Computed values

## SnSi<sub>2</sub>O<sub>6</sub> (C222), -1.5% equibiaxial strain in (100)
GGA-PBE results
theoretical minimum direct band gap: 3.295 eV

## ZrHf<sub>2</sub>SSe<sub>5</sub> (P3m1), +0.5% equibiaxial strain in (0001)
HSE06@PBE results
theoretical minimum direct band gap: 1.949 eV

## W<sub>4</sub>S<sub>3</sub>Se<sub>5</sub> (P3m1), [0001] axis strained uniaxially by +2.25%
HSE06@PBE results
theoretical minimum direct band gap: 1.429 eV

## SnGeSi2O8 (P3m1)
PBE0@PBE results
theoretical minimum direct band gap: 5.761 eV

## Al2PAs (P3m1), +3.6% biaxial strain in the (0001) plane, other dimensions held
DFT-LDA results
theoretical minimum direct band gap: 1.273 eV

## Bi<sub>2</sub>O<sub>3</sub> (Fd-3m), +0.5% equibiaxial strain in (111)
HSE06@PBE results
theoretical minimum direct band gap: 4.062 eV
lab value: unstrained Bi2O3 (β, tetragonal, P-421c): band gap 2.58 eV

## Mo<sub>2</sub>SeTe<sub>3</sub> (P3m1), (0001) in-plane biaxial strain of +1.5%, no out-of-plane cell relaxation
PBE+D3(BJ) results
theoretical minimum direct band gap: 0.794 eV

## ZrSiO<sub>4</sub> (Cmmm)
GGA-PBE results
theoretical minimum direct band gap: 1.401 eV

## alpha-GaN
GGA-PBEsol results
theoretical minimum direct band gap: 1.651 eV
lab value: band gap 3.4 eV (wurtzite, at Γ)

## Al<sub>4</sub>GaInP<sub>6</sub> (C222), [010] axis strained by +1.5%, remaining dimensions unchanged
GGA-PBEsol results
theoretical minimum direct band gap: 1.463 eV

## Cd2SeTe (P3m1)
AM05 results
theoretical minimum direct band gap: 0.229 eV

## ZrPb4Ge5 (I-4)
LAK results
theoretical minimum direct band gap: 0.432 eV

## 3R-MoS2 (R3m), +2.4% uniaxial strain along [11-20], other dimensions held
DFT-LDA results
theoretical minimum direct band gap: 1.697 eV

## WSeTe, 2D form
HSE results
theoretical minimum direct band gap: 2.017 eV

## alpha-GaAsO<sub>4</sub>, [11-20] axis strained uniaxially by -2.4%
HSE06@PBE results
theoretical minimum direct band gap: 5.182 eV

## CdPbS<sub>2</sub> (P3m1), lattice parameters set to PbCdSe<sub>2</sub> values
rSCAN results
theoretical minimum direct band gap: 1.834 eV

## AlGaO<sub>3</sub> (R3m), [1-100] axis strained by -3%, remaining dimensions unchanged
PBE+D3(BJ) results
theoretical minimum direct band gap: 2.103 eV
lab value: AlGaO3 (alloy, R-3c): band gap 6.45 eV (film, XPS energy-loss onset)

## rock-salt ZnO, -2% equibiaxial strain in (110)
GGA-PBEsol results
theoretical minimum direct band gap: 2.287 eV
lab value: unstrained ZnO (wurtzite, P63mc): band gap 3.37 eV

## MgLaLuO4 (I4mm)
HSE06@PBE results
theoretical minimum direct band gap: 4.832 eV

## AlGa<sub>4</sub>Sb<sub>5</sub> (I-4)
HSE06@PBE results
theoretical minimum direct band gap: 0.988 eV
lab value: Al0.2Ga0.8Sb (alloy, F-43m): band gap 0.94 eV (300 K, cast ingot, p-type 8.6e17 to 2.8e18 cm-3, optical)

## BiLiO<sub>3</sub> (R-3)
mBJ results
theoretical minimum direct band gap: 2.365 eV
lab value: BiLiO3 (Pccn): optical gap 1.8 eV (diffuse reflectance)

## ZnCdO<sub>2</sub> (P-4m2), lattice parameters set to MgZnO<sub>2</sub> values
LAK results
theoretical minimum direct band gap: 0.697 eV

## TiSiC<sub>2</sub> (P3m1)
DFT-LDA results
theoretical minimum direct band gap: 0.991 eV

## NbTaLi<sub>2</sub>O<sub>6</sub> (C2)
GGA-PBE results
theoretical minimum direct band gap: 3.848 eV